DFT results

r²SCAN+rVV10 gives BaMo3Te3 (space group P63/m) an energy of formation of -0.73 eV/atom. r²SCAN+U+rVV10 predicts that Cl$_{4}$CuFe (space group P-42c) has a density of 3.08 g/cm³ and an energy above competing phases of 72 meV/atom. PBE gives MgCuSn (space group F-43m) a calculated band gap of 0.00 eV. r2SCAN gives NaO$_{4}$Ti$_{2}$ (space group P1) a density of 3.52 g/cm³, an energy above competing phases of 47 meV/atom and a cohesive energy of 6.10 eV/atom. r²SCAN+rVV10 predicts that Ba$_{3}$Cl$_{2}$O$_{2}$ (space group Pnma) has an energy of formation of -2.85 eV/atom. In experiments on BaCrO4 (phase not stated), the density is 4.498 g/cm³ (288 K, orthorhombic). PBE predicts that BaCrO4 (space group P21/m) has a density of 4.36 g/cm³, an energy above competing phases of 37 meV/atom and a cohesive energy of 5.50 eV/atom. r2SCAN predicts that NaO$_{5}$PTi (space group Cc) has a volume of 11.3 Å³/atom. r2SCAN gives AuBr$_{2}$K (space group Pa-3) a shear modulus of 4 GPa and a Young's modulus of 11 GPa. r2SCAN predicts that MgO$_{4}$SrTi (space group Aem2) has a net moment of 0.00 μB/atom. PET-MAD predicts that LiBO2 (space group I-42d) (temperature: 1600) has a difference between the largest and the smallest expansion along the cell's axes, from 300 K to 1600 K, in dynamics under a universal potential of 21.3 10⁻⁶/K. optB86b-vdW predicts that ClI$_{5}$O$_{2}$P$_{2}$ (space group P1) has a volume of 34.3 Å³/atom. HSEsol predicts that InKTe (space group Cmcm) has a calculated band gap of 0.35 eV. r²SCAN+rVV10 gives BaNiN (space group Cmcm) a calculated band gap of 0.00 eV. r2SCAN predicts that LaNiSb2 (space group P4/nmm) has a volume of 24.6 Å³/atom. Measurements on BrTl (Pm-3m) find a volume of 31.52 Å³/atom (diffraction). rev-vdW-DF2 predicts that BrTl (space group I4$_{1}$md) has a volume of 35.9 Å³/atom. r2SCAN predicts that Na$_{5}$P$_{2}$Ru$_{2}$ (space group I4/mmm) has a shear modulus of 17 GPa and a Young's modulus of 42 GPa. r2SCAN predicts that CsCuO (space group I4/mmm) has a share of O p in the valence edge of 48 % and a share of Cu d in the valence edge of 48 %. r2SCAN gives Al$_{2}$PtSc (space group Cmcm) a density of 7.06 g/cm³, a cohesive energy of 5.27 eV/atom and a states at Fermi level of 0.37 per eV per atom. In experiments on MgO3Si (Pbca), the volume is 10.41 Å³/atom (diffraction). r2SCAN predicts that HT-clinoenstatite MgO$_{3}$Si has a volume of 10.8 Å³/atom. r²SCAN+rVV10 predicts that tetragonal BiLaOS$_{2}$ has an energy of formation of -1.98 eV/atom. HSE06 gives CsAuP (space group Cmce) a calculated band gap of 1.42 eV. r2SCAN gives NaV3Se4 (space group C2/m) a volume of 19.3 Å³/atom. r2SCAN gives N$_{3}$Sr$_{3}$V (space group Cmcm) a volume of 18.7 Å³/atom. r²SCAN+U gives Ba$_{2}$Co$_{4}$La$_{2}$O$_{11}$ (space group Pmmm) an energy of formation of -2.31 eV/atom. r²SCAN+rVV10 gives GeTe$_{3}$Tl$_{2}$ (space group Pnma) a shear modulus of 11 GPa and a Young's modulus of 29 GPa. G0W0 from r²SCAN predicts that RbLiSiP2 (space group P4222) has a least direct gap by G0W0 from r2SCAN of 2.84 eV and an excess of the least direct gap over the band gap by G0W0 from r2SCAN of 0.34 eV. r²SCAN+rVV10 gives HNaO (space group P2$_{1}$/c) a shear modulus of 21 GPa and a Young's modulus of 53 GPa. r²SCANh gives NNaZn (space group Pmn2$_{1}$) a net moment of 0.00 μB/atom. r2SCAN gives EuLuN$_{2}$ (space group P4/nmm) a bulk modulus of 148 GPa. PBE gives Be2PN3 (space group Cmc21) an energy of formation of -0.98 eV/atom. r2SCAN predicts that FeGeSb$_{2}$Ti$_{4}$ (space group I4/mcm) (treated as non-magnetic) has a density of 7.05 g/cm³, a cohesive energy of 4.45 eV/atom and a states at Fermi level of 1.727 per eV per atom. HSE06 with spin-orbit coupling predicts that Br$_{4}$Cs$_{2}$Zn (space group Pnma) has a calculated band gap of 5.08 eV.